Calculated properties

compound & space group & method & result & measured \\
\hline
Tl(H$_2$)(SeH) & No. 14 & HSE & calculated minimum direct band gap 2.96 eV; calculated band gap in the presence of spin-orbit coupling 2.57 eV; calculated minimum vertical band gap in the presence of SOC 2.69 eV & - \\
Bi2O3 & P63mc & HSE & calculated minimum direct band gap 2.70 eV; calculated band gap in the presence of spin-orbit coupling 2.30 eV; calculated minimum vertical band gap in the presence of SOC 2.53 eV & Bi2O3 (α): band gap 2.85 eV (indirect); Bi2O3 (β, tetragonal, P-421c): band gap 2.58 eV \\
Na2Ca3Br6Cl2 & R-3m & HSE & calculated minimum direct band gap 6.03 eV; calculated band gap in the presence of spin-orbit coupling 5.80 eV & - \\
NpGe2F8 & C2/m & r²SCAN+rVV10 & calculated minimum direct band gap 1.55 eV; calculated band gap in the presence of spin-orbit coupling 1.47 eV & - \\
CuIn$_3$Sb$_2$Te$_2$ & No. 115 & HSE & calculated minimum direct band gap 0.56 eV; calculated band gap in the presence of spin-orbit coupling 0.31 eV; calculated minimum vertical band gap in the presence of SOC 0.31 eV & - \\
BaZnOS & No. 63 & HSE & calculated minimum direct band gap 3.69 eV; calculated band gap in the presence of spin-orbit coupling 3.40 eV & band gap 3.9 eV (powder, diffuse reflectance) \\
AsTeS$_3$ & No. 14 & HSE & calculated minimum direct band gap 0.44 eV; calculated band gap in the presence of spin-orbit coupling 0.45 eV; calculated minimum vertical band gap in the presence of SOC 0.45 eV & - \\
C$_{10}$H$_{10}$N$_2$O$_7$S$_2$Zn$_2$ & No. 15 & HSE & calculated minimum direct band gap 3.58 eV; calculated band gap in the presence of spin-orbit coupling 3.33 eV & - \\